At the DFT (PBEsol) level, PtTeSe (Pmn21, orthorhombic) shows a calculated electronic band gap of 0.0 eV.
According to hybrid DFT (HSE06), Ti3Zn2Ga (P4/mmm) (-1.5% biaxial strain in the (001) plane) (remark: without LO-TO splitting) has a highest phonon wavenumber at q = 0 (without LO–TO splitting) of 257 cm^-1.
At the SG4 level, Si7C (Amm2, orthorhombic) shows a volume per atom of 17 Å^3/atom.
According to PBEsol+DMFT, the zirconium ruthenium palladium silicide ZrRuPdSi2 (I-4m2, tetragonal) has a long-time d-shell moment in the paramagnet (maximum over sites) of 0.080 μ_B, a maximum instantaneous local moment of a d shell of 1.420 μ_B and a QP mass enhancement of 1.056.
At the hybrid DFT (HSE06) level, Fe5MoGe2 (P-4m2) shows a density of states within about 0.4 eV of the Fermi energy of 0.350 states/eV per atom, a spin polarization ratio near the Fermi energy of 6.84 % and a maximum site-projected spin moment of 3.183 μ_B.
According to PET-OMat-S (machine-learned potential), the copper tin germanide Cu10SnGe (C2/m, monoclinic) (at 3 GPa) has a lowest zone-center optical phonon frequency (negative if imaginary) of 82.73 cm^-1.
At the r2SCAN+SOC level, CZTSe (I-42m, tetragonal) shows a calculated electronic band gap of 0.0 eV. As measured, Cu2ZnSnSe4 (I-4) has a band gap of 1.0 eV.
At the DFT (r2SCAN) level, the lanthanum aluminum oxide La3AlO (Pm-3m, cubic) (remark: without LO-TO splitting) shows a highest phonon wavenumber at q = 0 (without LO–TO splitting) of 353 cm^-1.
According to PET-OMat-S (machine-learned potential), ScGe2SbSe5 (Cm, monoclinic) has an E_form of -0.6 eV atom⁻¹.
At the DFT (r2SCAN) level, intermetallic ScAgCd2 (Fm-3m, cubic) (under biaxial strain of +1.6% in the (111) plane) shows an a of 6.856 Å, a density of 7.786 g cm⁻³, a mean nearest-neighbour (NN) spacing of 2.915 Å, a d_min(Cd–first shell) of 2.908 Å, a longest Cd bond length in the first coordination shell of 2.989 Å and a (111) out-of-plane strain of -0.769 %.
According to PBEsol+D3(BJ), cubic magnesium peroxide (under biaxial strain of -1% in the (001) plane) has a volume per atom of 9 Å^3/atom.
At the DFT (PBEsol) level, Bi3O4Cl (P4/mmm, tetragonal) (remark: without LO-TO splitting) shows a highest phonon wavenumber at q = 0 (without LO–TO splitting) of 496 cm^-1.
At the DFT (LDA) level, Ti3Te (Pm-3m) shows an E_form of -0.4 eV atom⁻¹.
According to PET-OMAD-S (machine-learned potential), the rubidium sodium scandium telluride RbNa2Sc3Te6 (Cm, monoclinic) has a volume per atom of 30 Å^3/atom.
At the MN15-L level, AgAlTe2 (P-4m2) shows an electron effective mass m* of 0.16 m₀.
At the DFT (PBEsol) level, Ti2Cr (Cmcm) (-1.5% biaxial strain in the (001) plane) (remark: without LO-TO splitting) shows a highest phonon wavenumber at q = 0 (without LO–TO splitting) of 280 cm^-1.